Within DFT (r2SCAN), CaMgTe<sub>2</sub> (calcium magnesium telluride) [R-3m, rhombohedral] is found to have a V/N of 29 Å^3/atom.
Within PET-OMAD-S (machine-learned potential), the Mg-V-Zr compound Mg<sub>2</sub>V<sub>2</sub>Zr [I4/mmm, tetragonal] (remark: not the ground state) is found to have a V/N of 18 Å^3/atom.
FeGeK<sub>2</sub>Te<sub>4</sub> [I-42m, tetragonal] (uniaxial strain ∥ [001]: +1%) was studied in DFT (PBEsol), where its V/N equals 31 Å^3/atom.
Within DFT (r2SCAN), Ga<sub>5</sub>AlN<sub>6</sub> (gallium aluminum nitride) [Cmmm, orthorhombic] (+2% (001) biaxial strain) is found to have a V/N of 9 Å^3/atom.
Within DFT (r2SCAN), ordered Hf<sub>0.5</sub>Zr<sub>0.5</sub>O<sub>2</sub> [Pc, monoclinic] is found to have a V/N of 11 Å^3/atom.
BeLi<sub>2</sub>SiTe<sub>4</sub> [I-4, tetragonal] (at p = 2 GPa) was studied in PET-OMat-S (machine-learned potential), where its V/N equals 26 Å^3/atom.
Within GFN1-xTB (tight binding), PbGe<sub>9</sub> (lead germanide) [Cm, monoclinic] is found to have a V/N of 26 Å^3/atom.
Ca<sub>3</sub>MnCuO<sub>5</sub> (calcium manganese copper oxide) [Imm2, orthorhombic] was studied in MS1, where its V/N equals 13 Å^3/atom.
Br<sub>2</sub>ClRb<sub>3</sub> [P-3m1, trigonal] was studied in rSCAN, where its V/N equals 40 Å^3/atom.
ordered Mg<sub>2</sub>Sn<sub>0.5</sub>Si<sub>0.5</sub>O<sub>4</sub> [P3m1, trigonal] was studied in DFT (r2SCAN), where its V/N equals 11 Å^3/atom.
Within DFT (PBEsol), Mn [R-3m, rhombohedral] (+1% (0001) biaxial strain) is found to have a V/N of 10 Å^3/atom. As measured, unstrained Mn (I-43m) has a volume of 12.21 Å³/atom (298 K, diffraction).
the Mn-Rh-Al compound MnRh<sub>2</sub>Al<sub>3</sub> [P4/mmm, tetragonal] (+3% (110) biaxial strain) was studied in hybrid DFT (HSE06) (remark: doubtful: the cells may be in different spin or electronic states, so their differences needn't come from the stated change), where its V/N equals 14 Å^3/atom.
Within DFT (PBEsol), Sr<sub>3</sub>Lu<sub>4</sub>O<sub>9</sub> (strontium lutetium oxide) [R3, rhombohedral] is found to have a V/N of 15 Å^3/atom.
Ag<sub>2</sub>CsKS<sub>4</sub>Zr [P2, monoclinic] (-1.2% (010) biaxial strain) was studied in DFT (r2SCAN), where its V/N equals 28 Å^3/atom.
Within hybrid DFT (HSE06), B2 RuV [Pm-3m, cubic] is found to have a V/N of 13 Å^3/atom. As measured, it has a volume of 13.37 Å³/atom (diffraction).
CClF<sub>3</sub> [Cmc2<sub>1</sub>, orthorhombic] (at p = 8 GPa) was studied in BLYP+D3(BJ), where its V/N equals 12 Å^3/atom.
Within DFT (PBEsol), HgIn4Sb4S [R3m] (-1% uniaxial strain along [1-100]) is found to have a V/N of 33 Å^3/atom.
Cu2In [Cmcm] (+0.5% biaxial strain in the (001) plane) was studied in DFT (LDA), where its V/N equals 14 Å^3/atom.
Within DFT (r2SCAN), Cs2K3NaH4Cl2 [C2] is found to have a V/N of 31 Å^3/atom.
Ga<sub>3</sub>P<sub>2</sub>Sb [I-4m2, tetragonal] (at p = 1.5 GPa) was studied in PET-MAD-S 1.6+D3(BJ) (machine-learned potential), where its V/N equals 22 Å^3/atom.
Within TPSS, the V-W-Ru compound V<sub>4</sub>WRu [P4/mmm, tetragonal] is found to have a V/N of 14 Å^3/atom.
CCdN<sub>2</sub> [I-4m2, tetragonal] was studied in r2SCAN-L, where its V/N equals 17 Å^3/atom. In experiments on CCdN2 (R-3m), the volume is 13.10 Å³/atom (diffraction).
Ba<sub>2</sub>Ca<sub>3</sub>Bi<sub>2</sub>O<sub>2</sub> (barium calcium bismuth oxide) [P-4m2, tetragonal] was studied in HISS+SOC, where its V/N equals 29 Å^3/atom.
Within MACE-MPA-0 (machine-learned potential), perovskite O<sub>3</sub>RuY (+1.6% (010) biaxial strain) is found to have a V/N of 12 Å^3/atom.
SrAg2GeP [I4mm] was studied in MACE-MPA-0 (machine-learned potential), where its V/N equals 21 Å^3/atom.
the Zr-Ga-Al compound ZrGaAl [Pmma, orthorhombic] was studied in HISS, where its V/N equals 18 Å^3/atom.
Within r2SCAN+SOC, PbO [P42/mnm] is found to have a V/N of 19 Å^3/atom. When PbO (P4/nmm) is measured, the volume is 19.83 Å³/atom (295 K, diffraction).
2H-WTe2 [P63/mmc] (+1% uniaxial strain along [0001]) was studied in r2SCAN+rVV10, where its V/N equals 26 Å^3/atom.
HfZr2 [P6/mmm] was studied in hybrid DFT (HSE06), where its V/N equals 23 Å^3/atom.
CaCdAl<sub>8</sub>O<sub>14</sub> (calcium cadmium aluminum oxide) [C2, monoclinic] was studied in PBE0, where its V/N equals 12 Å^3/atom.
Within DFT (LDA), ZrGaSi [P-6m2] is found to have a V/N of 16 Å^3/atom.
CaKO<sub>4</sub>RbSn [P2/m, monoclinic] (-3% (001) biaxial strain) was studied in r2SCAN+rVV10+SOC, where its V/N equals 14 Å^3/atom.